{"compound": "tetragonal UMn₂Ge₂", "space_group": "I4/mmm, tetragonal", "system": "+3.6% equibiaxial strain in (001), other strain components zero", "method": "HLE17", "remark": "doubtful", "DOS near E_F (about ±0.2 eV) [states/eV per atom]": 1.023, "spin polarisation of the electronic states near the Fermi level [%]": -62.79, "max. atomic spin moment m_s [μ_B]": 3.777}
{"compound": "bcc Fe", "space_group": "Im3̄m, cubic", "system": "+3% equibiaxial strain in (110), other strain components zero", "experimental value": "unstrained Fe (Im-3m): ordered moment 2.2 μB (for Fe, neutron scattering)", "method": "LDA (VWN)", "DOS near E_F (about ±0.2 eV) [states/eV per atom]": 1.000, "mean Fermi velocity ⟨v_F⟩ [10⁵ m/s]": 3.930, "spin polarisation of the electronic states near the Fermi level [%]": 43.47, "max. atomic spin moment m_s [μ_B]": 2.181}
{"compound": "tetragonal ScBiS", "space_group": "P4/nmm, tetragonal", "method": "r²SCAN", "remark": "doubtful: the k-mesh, or the interpolation on it, may be too coarse", "DOS near E_F (about ±0.2 eV) [states/eV per atom]": 0.089}
{"compound": "monoclinic CdAsI", "space_group": "P2₁/m, monoclinic", "system": "(001) in-plane biaxial strain of -1.5%", "method": "LDA", "DOS near E_F (about ±0.2 eV) [states/eV per atom]": 0.169, "strain energy per atom [meV/atom]": 2.031, "mean in-plane stress (negative in compression) [GPa]": -0.719}
{"compound": "hexagonal Sc₃RuIr₂Ga₃", "space_group": "P6̄2m, hexagonal", "method": "r²SCAN", "remark": "doubtful", "DOS near E_F (about ±0.2 eV) [states/eV per atom]": 0.743}
{"compound": "CrSi", "space_group": "P21/c", "system": "-3% uniaxial strain along [100]", "method": "LDA", "DOS near E_F (about ±0.2 eV) [states/eV per atom]": 0.628}
{"compound": "ZrCu4Mg", "space_group": "F-43m", "method": "HSE12", "DOS near E_F (about ±0.2 eV) [states/eV per atom]": 0.304, "VRH shear modulus G [GPa]": 53.55, "Hill Young's modulus E_H [GPa]": 138.4, "elastic stiffness constant C11 [GPa]": 167.8, "elastic stiffness constant C12 [GPa]": 82.56, "elastic stiffness constant C44 [GPa]": 62.37}
{"compound": "hexagonal PtCu₄In", "space_group": "P6̄m2, hexagonal", "method": "r²SCAN", "DOS near E_F (about ±0.2 eV) [states/eV per atom]": 0.349}
{"compound": "Y2ZrIr3", "space_group": "P4/mmm", "system": "+2% biaxial strain in the (001) plane, other dimensions held", "method": "GGA-PBEsol", "remark": "doubtful", "DOS near E_F (about ±0.2 eV) [states/eV per atom]": 0.576, "strain energy per atom [meV/atom]": 14.17}
{"compound": "hexagonal ZrNi₂Ge", "space_group": "P6₃/mmc, hexagonal", "system": "(0001) in-plane biaxial strain of +2.4%", "method": "r²SCAN", "DOS near E_F (about ±0.2 eV) [states/eV per atom]": 0.635, "strain energy per atom [meV/atom]": 17.45, "mean in-plane stress (negative in compression) [GPa]": 8.033}
{"compound": "TaW4Ru4", "space_group": "I4/mmm", "method": "HSE06", "DOS near E_F (about ±0.2 eV) [states/eV per atom]": 0.529}
{"compound": "hexagonal Ti₄SnC₂Se", "space_group": "P6̄m2, hexagonal", "method": "LDA (VWN)", "DOS near E_F (about ±0.2 eV) [states/eV per atom]": 0.459}
{"compound": "tetragonal LaFeSi₃", "space_group": "I4mm, tetragonal", "system": "-3% strain applied along the [110] axis", "method": "optB88-vdW", "DOS near E_F (about ±0.2 eV) [states/eV per atom]": 0.459}
{"compound": "In3Se4", "space_group": "R-3m", "system": "-3.6% uniaxial strain along [1-100], other dimensions held", "method": "HSE06+D3(BJ)", "DOS near E_F (about ±0.2 eV) [states/eV per atom]": 0.146, "strain energy per atom [meV/atom]": 10.51, "uniaxial stress σ (positive in tension) [GPa]": -4.135}
{"compound": "hexagonal Y₃Pt₂Au₃", "space_group": "P6̄2m, hexagonal", "method": "HSEsol", "DOS near E_F (about ±0.2 eV) [states/eV per atom]": 0.500}
{"compound": "TiPt2Al", "space_group": "P4/mmm", "system": "-3% biaxial strain in the (001) plane", "method": "rev-vdW-DF2", "DOS near E_F (about ±0.2 eV) [states/eV per atom]": 0.533, "mean Fermi velocity ⟨v_F⟩ [10⁵ m/s]": 4.434, "mean in-plane stress (negative in compression) [GPa]": -7.398}
{"compound": "rhombohedral Nb₃TaC₃", "space_group": "R3m, rhombohedral", "method": "WC", "DOS near E_F (about ±0.2 eV) [states/eV per atom]": 0.393}
{"compound": "orthorhombic CoCu₃", "space_group": "Cmmm, orthorhombic", "method": "GGA-PBEsol", "DOS near E_F (about ±0.2 eV) [states/eV per atom]": 0.711, "mean Fermi velocity ⟨v_F⟩ [10⁵ m/s]": 3.344, "spin polarisation of the electronic states near the Fermi level [%]": -48.20, "VRH shear modulus G [GPa]": 71.57, "Hill Young's modulus E_H [GPa]": 189.6, "max. atomic spin moment m_s [μ_B]": 1.322}
{"compound": "CaCuSb", "space_group": "P63/mmc", "method": "GGA-PBEsol", "DOS near E_F (about ±0.2 eV) [states/eV per atom]": 0.164}
{"compound": "Pd4Ge", "space_group": "P4/nbm", "method": "r2SCAN+SOC", "remark": "doubtful", "DOS near E_F (about ±0.2 eV) [states/eV per atom]": 0.438}
{"compound": "tetragonal La₂HfRh₄Si₃", "space_group": "P4̄m2, tetragonal", "system": "at the lattice parameters of La₂HfRh₄Ge₃", "method": "BEEF-vdW", "DOS near E_F (about ±0.2 eV) [states/eV per atom]": 0.545}
{"compound": "cubic HfPdCdAl", "space_group": "F4̄3m, cubic", "method": "GGA-PBEsol", "DOS near E_F (about ±0.2 eV) [states/eV per atom]": 0.360, "mean Fermi velocity ⟨v_F⟩ [10⁵ m/s]": 6.511, "VRH shear modulus G [GPa]": 22.00, "Hill Young's modulus E_H [GPa]": 62.61, "elastic stiffness constant C11 [GPa]": 143.5, "elastic stiffness constant C12 [GPa]": 132.1}
{"compound": "Mn2Ir3Zn", "space_group": "P4/mmm", "method": "LDA", "remark": "not the ground state", "DOS near E_F (about ±0.2 eV) [states/eV per atom]": 0.998, "spin polarisation of the electronic states near the Fermi level [%]": 5.11, "max. atomic spin moment m_s [μ_B]": 0.291}
{"compound": "cubic ReNiSn", "space_group": "F4̄3m, cubic", "system": "at the lattice parameters of MnNiSn", "method": "PBEsol+SOC", "DOS near E_F (about ±0.2 eV) [states/eV per atom]": 1.320, "max. atomic spin moment m_s [μ_B]": 1.193, "max. abs. orbital moment on a single atom [μ_B]": 0.041}